Calculated properties

We ran r2SCAN+rVV10 on S5 V2 Zr1 (space group P2_1/m, #11) (remark: the magnetic order is undecided) and found that its magnetic moment is 0.50 Bohr magnetons per atom. When AlTiS3 (space group P2/c) is calculated with r2SCAN+rVV10, the V/N is 19.6 Å^3/atom. When Y2ZnRuO6 (space group Pbcm) is calculated with r2SCAN meta-GGA, the theoretical density is 5.97 g/cc, the decomposition energy ΔE_d (compound minus competing phases) is 52 meV per atom and the cohesion energy is 5.91 eV per atom. Measurements on IrO2 (TiO2 type, P42/mnm) find a formation enthalpy of -57.7 kcal/mol (298 K). When pyrite-type iridium dioxide is calculated with r2SCAN meta-GGA, the ΔH_f is -0.87 eV per atom. When Be5 Mn2 Nb4 Si1 (space group Amm2, #38) is calculated with r2SCAN meta-GGA, the shear modulus μ is 104 GPa and the tensile modulus is 255 GPa. We ran r2SCAN+rVV10 on Fe3 Ni3 Sb4 (space group P-3m1, #164) and found that its ΔH_f is -0.13 eV per atom. When Cr4SeS5 (space group Iba2) is calculated with r2SCAN+rVV10, the shear modulus μ is 50 GPa and the tensile modulus is 128 GPa. We ran r2SCAN meta-GGA on Hf1 Sr2 Zn1 (space group P4/mmm, #123) and found that its magnetic moment is 0.03 Bohr magnetons per atom. We ran r2SCAN+rVV10 on C1 Mg2 N4 Ti1 (space group P-3m1, #164) and found that its V/N is 9.9 Å^3/atom. As measured, FeF3 (Fd-3m) has an ordered moment of 3.32 μB (for Fe, by neutron scattering). As measured, FeF3 (R-3c) has a saturation magnetisation of 0.004 T (300 K, weak ferromagnetic moment). We ran r2SCAN+U on FeF3 (iron trifluoride) (space group Cmcm, #63) and found that its site magnetic moment (max.) is 3.87 μ_B, its magnetization is 0.00 T and its energy by which FM order is favored over the best competing order is -88 meV per magnetic atom. We ran r2SCAN meta-GGA on Ir2 Ru1 W1 (space group P4/mmm, #123) and found that its ΔH_f is -0.28 eV per atom. When Mo1 S4 Sb1 (space group P2_1/c, #14) is calculated with r2SCAN+rVV10, the V/N is 22.5 Å^3/atom. We ran r2SCAN meta-GGA on Ge1 Hf2 N4 (space group Pbam, #55) and found that its theoretical density is 10.61 g/cc, its decomposition energy ΔE_d (compound minus competing phases) is 154 meV per atom and its cohesion energy is 6.26 eV per atom. We ran r2SCAN meta-GGA on Ge1 Ir1(010) surface (space group Pnma, #62) and found that its E_surf is 1.72 J m⁻². We ran r2SCAN meta-GGA on Ga2 Si1 Zr1 (space group I4/mmm, #139) and found that its computed electronic band gap is 0.00 eV. We ran HSE06, on r2SCAN's cells on Al3 C3 Sc1 (space group Pnma, #62) and found that its volume deformation potential a_V of the HSE06 gap is 0.79 eV and its rate of change of the HSE06 band gap with pressure is -4.5 meV per GPa.